| Crystal | Space group | System | experimental value | Theory | Remark | Volume [Å³ per atom] |
|---|---|---|---|---|---|---|
| HfWCo | Fmmm | -1.5% biaxial strain in the (100) plane | - | PBEsol | - | 14.9 |
| WTa | Cmmm | -1.2% equibiaxial strain in (001) | - | PET-OMat-S (machine-learned potential) | - | 16.9 |
| cubic perovskite rubidium lead trichloride | - | at p = 2 GPa | - | r2SCAN | - | 33.6 |
| PdCo2Mn | P4mm | - | - | SevenNet-0 (machine-learned potential) | doubtful: it relaxed to a cell whose proportions differ from the given one's by over 8% | 12.0 |
| L10 FePt | P4/mmm | -1.6% biaxial strain in the (001) plane | unstrained FePt (P4/mmm): volume = 13.80 Å³/atom (diffraction) | PBE | - | 13.7 |
| SnSi5C6 | P3m1 | - | - | PBEsol | - | 11.3 |
| Pt3TeSe5 | P3m1 | +0.8% equibiaxial strain in (0001) | - | rev-vdW-DF2 | - | 21.3 |
| Nb2TiSe6 | R-3 | - | - | rev-vdW-DF2 | - | 21.5 |
| KCaCO3F | P-6m2 | - | volume = 14.32 Å³/atom (293 K, diffraction) | PBE | - | 14.9 |
| GeSi2C2Sn | Imm2 | +1% uniaxial strain along [010] | - | MACE-MPA-0 (machine-learned potential) | - | 15.4 |
| MnP-type nickel germanide | - | - | volume = 13.40 Å³/atom (diffraction) | PBEsol | - | 13.1 |
| TaTiN2 | P4/mmm | - | - | SevenNet-0 (machine-learned potential) | - | 10.3 |
| YScAlN3 | C2/m | at 1.5 GPa | - | PBE | - | 11.7 |
| hexagonal yttrium orthoaluminate | - | - | volume = 12.34 Å³/atom (diffraction) | r2SCAN | - | 11.7 |
| tetragonal strontium carbide | I4/mmm | - | volume = 19.09 Å³/atom (diffraction) | PBE | - | 19.2 |
| cassiterite (tin dioxide) | - | - | volume = 11.92 Å³/atom (diffraction) | MACE-MPA-0 (machine-learned potential) | - | 12.5 |
| Fe10W2Eu | Immm | - | - | PBE+U | - | 13.6 |
| AlTi2N3 | C2/m | - | - | PET-OMat-S (machine-learned potential) | - | 9.3 |
| Ru3Sr2BaO9 | P4/mmm | - | - | MACE-MPA-0 (machine-learned potential) | - | 12.9 |
| In4N3P | P3m1 | - | - | PET-OMat-S (machine-learned potential) | - | 18.4 |
| SnGe | F-43m | - | - | SCAN | - | 28.8 |
| ordered Sn0.5Ge0.5Te | P4/mmm | - | - | RPBE | - | 30.9 |
| antifluorite magnesium plumbide | - | -2% [110] uniaxial strain | unstrained Mg2Pb (Fm-3m): volume = 26.38 Å³/atom (293 K, diffraction) | PBEsol | - | 26.3 |
| ordered Sn0.5Ge0.25Si0.25 | P3m1 | at p = 1.5 GPa | - | RPBE | - | 28.9 |